DFT results

compound & space group & system & theory & remark & energy of formation [eV per atom] & experiment \\
\hline
TaW2N3 & R32 & - & LDA & doubtful: it includes the strain energy of another functional's geometry & -0.9 & - \\
K$_{2}$TeCl$_{4}$Br$_{2}$ & I4/mmm, #139 & - & r2SCAN & - & -1.4 & - \\
FeZn$_{6}$Ga$_{6}$ & C2/m, #12 & - & MACE-MPA-0 (machine-learned potential) & doubtful: it relaxed to a cell whose proportions differ from the given one's by over 8% & 0.0 & - \\
InAl$_{3}$P$_{2}$As$_{2}$ & R3m, #160 & - & GAM & - & 0.1 & - \\
TaSnSe$_{2}$ & P6$_{3}$/mmc, #194 & - & rev-vdW-DF2 & - & -0.7 & - \\
PbSiCSn & Pmm2 & - & MACE-MPA-0 (machine-learned potential) & - & 0.6 & - \\
ScCo2 & Fd-3m & spins ferromagnetic & LDA & doubtful: it includes the strain energy of another functional's geometry & -0.4 & ScCo2 (Fd-3m): formation enthalpy = -97.5 kJ/mol (give or take 0.022, by direct synthesis calorimetry) \\
CaZnO$_{2}$ & Pmmn, #59 & - & PBEsol & - & -2.2 & - \\
Sr$_{2}$PtPd$_{3}$Ga$_{4}$ & P$\bar{4}$m2, #115 & - & PET-OMat-S (machine-learned potential) & - & -0.7 & - \\
BaLaTi2S5 & P4/mmm & - & SCAN & doubtful: it includes the strain energy of another functional's geometry & -2.0 & - \\
ZnHgV$_{2}$O$_{7}$ & C2/m, #12 & ordered C2 structure with 67% unlike-atom pairs & r2SCAN & - & -2.0 & - \\
CaHgZnSi2 & I-4m2 & - & LDA & - & -0.3 & - \\
LuScTa$_{2}$O$_{8}$ & P2, #3 & - & PBEsol & - & -3.3 & - \\
RbRhS2 & R-3m & - & PBEsol & - & -0.8 & - \\
AgReO4 & I41cd & - & rev-vdW-DF2 & doubtful: it includes the strain energy of another functional's geometry & -1.3 & AgReO4 (I41/a): formation enthalpy = -1.27 eV/atom (298 K) \\
CsAg$_{2}$Br$_{3}$ & Cmcm, #63 & - & rSCAN & doubtful: it includes the strain energy of another functional's geometry & -1.0 & - \\